Calculated properties

| formula | space group | system | functional | remark | calculated band gap [eV] | measured |
|---|---|---|---|---|---|---|
| antimony trisulfide | Pnma, no. 62 | isolated sheet, number of layers: 2 | HSE06@PBE | - | 1.78 | bulk Sb2S3 (orthorhombic, Pnma): band gap = 1.7 eV (300 K) |
| TiZrSi2O8 | P3, no. 143 | - | LAK | - | 4.72 | - |
| SRO | Pnma, no. 62 | (001) slab, 5.5 Å thick | r²SCAN | - | 0.00 | bulk SrRuO3 (Pnma): band gap = 0 eV (a metal, no gap) |
| CdI2-type magnesium iodide | P-3m1, no. 164 | - | vdW-DF-cx | - | 3.52 | - |
| Pb3BrCl5 | - | isolated sheet | PBEsol | - | 2.89 | - |
| AlCu | P4/mmm, no. 123 | (110) slab, 6.2 Å thick | revPBE | - | 0.00 | bulk AlCu (C2/m): band gap = 0 eV (metallic, no gap) |
| ZnCd2STe2 | Cm, no. 8 | (010) slab, 8.8 Å thick | LDA | - | 1.42 | - |
| AgSbTe2 | P4/mmm | - | LDA | - | 0.00 | AgSbTe2 (rocksalt, Fm-3m): band gap = 0.01 eV |
| Pt3Al | Pm-3m | (111) surface, 8.9 Å film | RPBE | - | 0.00 | - |
| Ag3KSe2 | C2/m, no. 12 | - | HSE03 | - | 0.61 | optical gap = 1.0 eV (roughly, an indirect gap, at an unstated temperature, by UV–vis spectroscopy) |
| wurtzite gallium arsenide | P6_3mc, no. 186 | (10-10) slab, 10.5 Å thick | PBE0@PBE | - | 2.19 | bulk GaAs (phase not stated): band gap = 1.42 eV (298 K, direct, intrinsic) |
| HfTi2NiSi4 | Pm | - | LDA | - | 0.00 | - |
| BeO | P42/mnm | (001) surface, 8.1 Å film | HSEsol | - | 7.01 | bulk BeO (wurtzite, P63mc): band gap = 10.59 eV |
| TiTa2C3 | I4/mmm, no. 139 | (110) slab, 8.8 Å thick | r²SCAN | - | 0.00 | - |
| Ta2HfGe6 | C222, no. 21 | (001) slab, 20.5 Å thick | r2SCAN+rVV10 | - | 0.00 | - |
| potassium tetrafluoroaluminate | P4/mbm, no. 127 | - | PBEsol | - | 7.02 | - |
| ZnLi | - | (111)-oriented film, t ≈ 14 Å, outermost Li atoms replaced with Cu | r²SCAN | - | 0.00 | - |
| Mg2GeSiO6 | R3, no. 146 | - | HSE06@PBE | - | 6.21 | - |
| Ge5Si | P3m1, no. 156 | - | PBE | doubtful: the gap is so narrow that the bands may be crossed or inverted | 0.07 | - |
| BSb | F-43m | (110) surface, 9.2 Å film | r²SCAN | - | 0.32 | - |
| GaInNSb | R3m, no. 160 | (11-20) slab, 7.8 Å thick | PBE | doubtful: the gap is so narrow that the bands may be crossed or inverted | 0.11 | - |
| Si3Ge5 | P-43m, no. 215 | - | LAK | - | 0.88 | - |
| CdMgS2 | P3m1, no. 156 | (11-20) slab, 10.2 Å thick | r²SCAN | - | 2.86 | - |
| SiGeAsP | - | isolated sheet | PBE0@PBE | - | 2.92 | - |